Calculated properties

* AgZn2I5 (space group P1), pressure: 1.5 GPa: PBEsol+D3 atomic volume 30 Å³ per atom
* In2GaAlP4 (space group P3m1), at 6 GPa: r2SCAN+rVV10 atomic volume 21 Å³ per atom
* CaAuLi (space group Imm2), pressure: 4.5 GPa: r2SCAN+SOC calculated electronic band gap 0.0 eV; vs experiment: CaAuLi (Pnma) at ambient pressure: band gap = 0 eV (metallic, no gap)
* body-centered cubic strontium: GGA-PBEsol B_0 13 GPa; vs experiment: Sr (fcc, Fm-3m): bulk modulus = 11.61 GPa (298 K, annealed)
* LaCu2Al3 (space group P6/mmm): MACE-MPA-0 (machine-learned potential) wavenumber of the lowest-lying optical phonon at the Brillouin zone centre (negative if imaginary) 105.0 cm^-1
* LiH2I (space group Pmmn): r2SCAN+D3(BJ) (remark: without LO-TO splitting) ω_max(Γ) 4396 cm^-1
* Hf2RhCu3 (space group P4mm), pressure: 4 GPa: PET-OMat-S (machine-learned potential) wavenumber of the lowest-lying optical phonon at the Brillouin zone centre (negative if imaginary) 76.61 cm^-1
* MgZn7Si4 (space group P-43m): GGA-PBEsol largest normal-mode wavenumber at the simulation cell's Brillouin-zone center 349.5 cm^-1, mixing energy relative to Mg2Si and Zn2Si in the Fm-3m structure 6.729 meV per atom
* NbZn2 (space group P6/mmm): HISS+SOC wavenumber of the lowest-lying optical phonon at the Brillouin zone centre (negative if imaginary) 103.2 cm^-1
* AlSiS3 (space group P-31m): rVV10 hole effective mass (harmonic mean over directions) 1.259 mₑ, Voigt–Reuss–Hill shear modulus 20.75 GPa, VRH-averaged elastic modulus E 53.26 GPa, elastic constant C11 154.9 GPa, elastic constant C12 40.97 GPa
* Rb2MgSiSe4 (space group I-42m): GGA-PBEsol B_0 23 GPa
* Li4AgCl5 (space group R3m), +2% uniaxial deformation along [1-100]: r2SCAN+D4 atomic volume 21 Å³ per atom
* MgZn2O3 (space group I-4m2), under biaxial strain of -1% in the (001) plane: r²SCAN lattice strain Δd/d_0 of the (001) planes 1.525 %
* CsK2AsO4 (space group I-42m), pressure: 10 GPa: GGA-PBEsol wavenumber of the lowest-lying optical phonon at the Brillouin zone centre (negative if imaginary) 39.96 cm^-1, average electronic part of the relative permittivity 2.986, static refractive index n(0) averaged over directions 1.728, n_e − n_o -0.008
* Ag2Cu2TiTe4 (space group I-42m): PBE0 wavenumber of the lowest-lying optical phonon at the Brillouin zone centre (negative if imaginary) 43.66 cm^-1
* Yb4Sb2O (space group I4/mmm): MACE-MPA-0 (machine-learned potential) wavenumber of the lowest-lying optical phonon at the Brillouin zone centre (negative if imaginary) 64.20 cm^-1
* La4PAsSb2 (space group P2/m): r2SCAN+D3(BJ)-ATM+SOC atomic volume 32 Å³ per atom
* L10 NiPd: LDA (VWN) calculated electronic band gap 0.0 eV
* Cs2SnCl4I2 (space group I4/mmm): PET-OMAD-S (machine-learned potential) atomic volume 35 Å³ per atom
* SeOF2 (space group Pca21), at 2 GPa: GW (G₀W₀@r2SCAN) calculated minimum direct band gap 6.458 eV
* HfSnSSe3 (space group Cm): rVV10 (remark: doubtful: it relaxed to a cell whose proportions differ from the given one's by over 8%; without LO-TO splitting) ω_max(Γ) 278 cm^-1
* CdHgS2 (space group C2): HSE06+D3(BJ) atomic volume 21 Å³ per atom
* BiGeTe2 (space group R-3m): vdW-DF DOS within ~0.2 eV of E_F 0.827 states/eV per atom, average electron speed at the Fermi level 7.387 10⁵ m/s
* double perovskite strontium aluminum niobate: LDA (remark: doubtful: it includes the strain energy of another functional's geometry) ΔH_f -3.4 eV per atom
* TiSi4C5 (space group P3m1): HSE calculated electronic band gap 1.7 eV
* LaLuS2F2 (space group C2/m): r²SCAN effective mass of electrons 0.47 mₑ
* Hf2IrCo3 (space group R-3m): PET-OMat-S (machine-learned potential) elastic constant C44 88.30 GPa, Hill-averaged Poisson ratio 0.306, aggregate compressional wave velocity V_P 4.637 km s⁻¹, transverse sound velocity v_t of the polycrystalline aggregate 2.452 km s⁻¹, Debye temperature Θ_D from the average sound velocity 335.6 K
* vanadyl molybdate (VMoO5) (space group P4/n): r2SCAN+D3(BJ)-ATM calculated electronic band gap 0.7 eV; vs experiment: optical gap = 0.9 eV (direct allowed extrapolation, lower of two edges, photoacoustic spectroscopy)
* FeBiO4 (space group Cmmm): PBEsol+DMFT maximum PM-phase persistent d-shell moment 4.659 μ_B, largest instantaneous d-electron local moment 4.693 μ_B
* NaAgYInI6 (space group R3), under biaxial strain of -1% in the (0001) plane: HSE wavenumber of the lowest-lying optical phonon at the Brillouin zone centre (negative if imaginary) 26.72 cm^-1
* MgCaPt2Al2 (space group P-3m1): r²SCAN phonon-limited basal-plane resistivity at 300 K 10.49 μΩ·cm, phonon-limited resistivity along the c axis at 300 K 39.57 μΩ·cm, total EPC strength λ 0.465, electron mean free path (EMFP) at 300 K 9.190 nm
* TiRh3 (space group Pm-3m), -3% uniaxial deformation along [111]: HSE03 calculated electronic band gap 0.0 eV; vs experiment: unstrained TiRh3 (Pm-3m): band gap = 0 eV (a metal, no gap)